Computed values

At the PBE0@PBE level, LiAg7O4 (space group C2/m, #12) shows a theoretical band-gap energy of 2.16 eV.
At the MS2 level, Zr2CN (space group P4/mmm) (+3.6% shear strain between [110] and [001]) shows a theoretical band-gap energy of 0.00 eV.
At the r²SCAN level, Sr2MgWS6 (space group I4/m) shows a theoretical band-gap energy of 0.24 eV.
In experiments on CsBr (Pm-3m), the band gap is 7.3 eV. At the PBE0 level, cesium bromide (space group F-43m, #216) shows a theoretical band-gap energy of 5.83 eV.
According to r²SCAN+rVV10, FeAlO3 (space group R32, #155) (at 4 GPa) has a theoretical band-gap energy of 1.88 eV.
At the GGA-PBEsol level, ordered Sc0.5In0.5N (space group Cm, #8) shows a theoretical band-gap energy of 0.88 eV.
According to GGA-PBE, ordered NiZnSb0.5As0.5 (space group P4mm, #99) (-1.5% uniaxial strain along [001], other dimensions held) has a theoretical band-gap energy of 0.00 eV.
According to GGA-PBE, TaNbC2 (space group P4/mmm) (-0.75% biaxial strain in the (110) plane) has a theoretical band-gap energy of 0.00 eV.
At the GGA-PBE level, Fe2NiCu (space group Cm, #8) shows a theoretical band-gap energy of 0.00 eV.
According to LAK, Co2Pd2Mn (space group R3m, #160) (+2.4% biaxial strain in the (0001) plane) has a theoretical band-gap energy of 0.00 eV.
At the optB86b-vdW level, NbWSi4 (space group Amm2, #38) (+2.25% biaxial strain in the (010) plane) shows a theoretical band-gap energy of 0.00 eV.
At the GGA-PBEsol level, HfTaNbN3 (space group I4mm) shows a theoretical band-gap energy of 0.00 eV.
According to GGA-PBE, Ga7NSb6 (space group R3m, #160) has a theoretical band-gap energy of 0.00 eV.
At the GGA-PBE level, TaNb2C3 (space group Immm, #71) (-2% biaxial strain in the (001) plane) shows a theoretical band-gap energy of 0.00 eV.
At the GGA-PBE level, FeCoSi (space group P-3m1) (-1.2% biaxial strain in the (0001) plane) shows a theoretical band-gap energy of 0.00 eV.
According to GGA-PBEsol, Cd8SSe7 (space group Pm) (+4.5% shear strain between [100] and [001]) has a theoretical band-gap energy of 0.53 eV.
According to PW91, antiperovskite Mn3InC (space group Pm-3m) has a theoretical band-gap energy of 0.00 eV.
According to HSE, RbAgO (space group P4/nmm, #129) has a theoretical band-gap energy of 1.59 eV.
According to GGA-PBEsol, Ga6PAs3Sb2 (space group Cm, #8) has a theoretical band-gap energy of 0.00 eV.
According to r²SCAN+D3(BJ), GeSiSb2O (space group Cc, #9) has a theoretical band-gap energy of 0.00 eV.
According to HSE06+D3(BJ), ordered MgS0.5Te0.5 (space group P3m1, #156) has a theoretical band-gap energy of 2.46 eV.
At the GGA-PBEsol level, InGaAlAs3 (space group Cm, #8) shows a theoretical band-gap energy of 0.51 eV.
According to GGA-PBE, HfMoN2 (space group P-6, #174) has a theoretical band-gap energy of 0.00 eV.
According to r²SCAN, SrCu2O3 (space group Cmmm, #65) has a theoretical band-gap energy of 0.00 eV.